DFT results

DFT (r2SCAN) gives a C-for-N substitution in Li₄NH [No. 15] (on 1 of 4 sublattice sites) a cell spin magnetic moment of 1 μB and a largest atomic spin magnetic moment of 0.467 μB.
PET-OMAD-S (machine-learned potential) gives a neutral Si vacancy (next to 2 Ge, 7 Si, 2 Ta and 3 Ti) in TiTa₂Ge₂Si₄ [No. 5] (27-atom supercell, referenced to the pure elements) an E_form of 2.11 eV.
DFT-PBEsol gives ZnCdTe₂ [No. 115] a calculated density of 5.782 g/cm^3, a mean nearest-neighbor separation of 2.688 Å, an avg. distance from Zn to its 4 NNs of 2.651 Å and an avg. distance from Cd to its 4 NNs of 2.799 Å.
PBE+D3(BJ) gives a nanosheet of Ge₂AsP [No. 8] (1L nanosheet) an energy of cleavage of 0.49 J/m2.
DFT (r2SCAN) predicts that Ba₂PCl(11-20) [No. 166] (9.2 Å thick film) has an E_vac − E_VBM of 3.02 eV.
HSE06@PBE predicts that a nanosheet of In₂SeS [No. 164] (2 monolayers) has an E_vac − E_VBM of 6.42 eV.
DFT (LDA) predicts that YSc₂AlN₄ [No. 47] has a formation enthalpy of -1.95 eV per atom.
DFT (r2SCAN) predicts that a neutral C vacancy in Hf4CN3 [Pm-3m] (32-atom cell, from the pure elements) has an E_form of 2.30 eV.
vdW-DF-C09 predicts that Ba₄BiSb [No. 107] has a density of states N(E) averaged over approximately EF ± 0.2 eV of 0.505 states/eV per atom.
When the (110) surface of AlSb (F-43m) is measured, the electron affinity is 3.65 eV (single crystal, (110) face, photoelectric threshold minus gap). hybrid DFT (HSE06) predicts that the (110) surface of AlSb [F-43m] (6.5 Å film) has a CBM depth below vacuum of 4.95 eV.
DFT-PBE predicts that Zr₂NbN₃ [No. 164] has an atomic volume of 11.7 Å3/atom.
PET-OMAD-S (machine-learned potential) gives In₃P₂As(100) [No. 119] (6.3 Å thick film) a surface energy of 0.67 J/m2.
DFT-PBE predicts that WCu(110) [No. 123] (7.5 Å thick film) has a WF of 4.39 eV.
DFT (r2SCAN) gives the (11-20) surface of NiPt [P-6m2] (6.7 Å film) (remark: doubtful: it includes the strain energy of another functional's geometry) a surface energy of 1.95 J/m2.
RPBE predicts that zinc-blende SiSn(110) (H-passivated thin film, t = 4.3 Å) has a calculated bandgap of 2.07 eV.
DFT-PBEsol gives In substituting for Sn in Si4Ge3Sn [P3m1] (1 in 4) a lattice parameter along the a axis of 3.969 Å, a cell length c of 13.23 Å, a doped-site bond distance d_avg, averaged over the 4 nearest neighbours of 2.523 Å and a relative change in mean atomic volume of -0.239 %.
RPBE predicts that a slab cut parallel to the (10-10) plane of Li₃LaBi₂ (~12 Å thick, outermost Li replaced by Ag) has a WF of 4.04 eV.
In the lab, GaS (3-layer polytype, R3m) shows a band gap of 2.53 eV (nanostructure, optical). DFT (r2SCAN) predicts that a nanosheet of GaS [No. 160] (1L nanosheet) has a calculated bandgap of 2.87 eV.
As measured, Ga2O3 (C2/m) has a band gap of 4.85 eV (300 K). HSEsol predicts that Ga₂O₃ [No. 148] has a calculated bandgap of 4.44 eV.
DFT-PBE gives a neutral Ti-on-Mo antisite in TiMoN2 [P-3m1] (under +0.5% of biaxial strain in the (0001) plane, 36-atom cell) a density of states N(E) averaged over approximately EF ± 0.4 eV of 0.436 states/eV per atom.
PBEsol+D3 predicts that Al₄B₂P₅N [No. 1] has a hole effective mass (harmonic mean over directions) of 0.426 mₑ.
DFT-PBE gives a Ti-for-Nb substitution (site 1 of 2) in TaNbO₅ [No. 25] (on 1 of 4 sublattice sites) a substitutional energy of 1.28 eV.
DFT-PBE gives a neutral Al vacancy (site 5 of 5) in Al5N2PAs2 [R3m] (30-atom cell) an average outward breathing displacement of the defect's nearest neighbours of -0.316 Å and a displacement d_max of the most displaced host atom of 0.337 Å.
PBE+D3(BJ) predicts that a sheet of HfTiS2Se2 [Pm] (1 layer) has a WF of 5.45 eV.